[HSE06] CaSn2Bi2(10-11) (R-3m), film thickness 11.6 Å: calculated band gap = 0.00 eV
[r²SCAN] La3AlO (Pm-3m): lattice constant a = 5.033 Å, density = 5.989 g/cm³, mean distance to the nearest neighbour = 2.725 Å, mean distance from Al to its 12 nearest neighbours = 3.559 Å; vs observed: a = 5.032 Å (X-ray powder diffraction)
[PBEsol] Cu3PSe4 (Pmn21), Sn substituting for Cu (site 1 of 2), 1 in 12: substitution energy = 0.91 eV
[HSE06] Ca2MgPd4Sb3 (P-4m2), neutral Ca antisite on the Sb site (CaSb) (5-fold site), 30 atoms per supercell, pure elements as reference (remark: doubtful: it includes the strain energy of another functional's geometry): formation energy = 1.11 eV
[PBEsol] Ba2PtSi (R3m): density of states within about 0.2 eV of the Fermi level = 0.753 states/eV per atom, mean Fermi velocity = 2.791 10⁵ m/s
[PBEsol] Pt2Ni2Cu2Al9 (P-3m1), substitutional Sn impurity at the Al site (SnAl) (next to 6 Ni), 1 out of 27: substitution energy = 0.89 eV
[HSE06] GaSb (R-3m), (10-11) surface, 11.1 Å film (remark: doubtful: it includes the strain energy of another functional's geometry): surface energy = 0.97 J/m²
[PBEsol] Ga3Al2B3P8 (P222): hole mass (harmonic mean over directions) = 0.270 m_e
[HSE06] NaTl2CrCl6(11-20) (P-3m1), film thickness 10.3 Å: ionization energy = 7.79 eV
[r²SCAN] Cd2Hg3STe4 (Cm): volume = 33.4 Å³ per atom
[PBEsol] TaCoCuAl(110) (F-43m), film thickness 4.2 Å: surface energy = 2.25 J/m²
[vdW-DF-cx] Ba7Al4Ge9 (Fmm2), Hg substituting for Al (4-fold site), 1 in 8: density of states within about 0.4 eV of the Fermi level = 0.342 states/eV per atom
[rMS-RPBEl] CuSbS (Pnma), substitutional Bi impurity at the Sb site (BiSb), 1 out of 8 (remark: doubtful: it includes the strain energy of another functional's geometry): substitution energy = 0.14 eV
[WC] Au6Ag2Ge (Cmmm): calculated band gap = 0.00 eV
[r²SCAN] CaIrO3 (Cmcm): density of states within about 0.4 eV of the Fermi level = 0.508 states/eV per atom
[HSE12s] SrCaNb2O6(100) (I-42m), film thickness 5.6 Å: work function = 2.78 eV